First-principles data

With DFT-r2SCAN, we obtain for K3Pt4In4 (space group I-43m) a calculated band gap of 0.00 eV.
With DFT-HSE06, we obtain for MnSb7As24Te48 (space group Cm) a calculated band gap of 0.00 eV.
As measured, ScPO4 (I41/amd) has a band gap of 7.2 eV. With r2SCAN+U, we obtain for ScPO4 (space group Pnma) a calculated band gap of 5.20 eV.
With DFT-HSE06, we obtain for Ca2SeI2 (space group R-3m) a calculated band gap of 3.73 eV.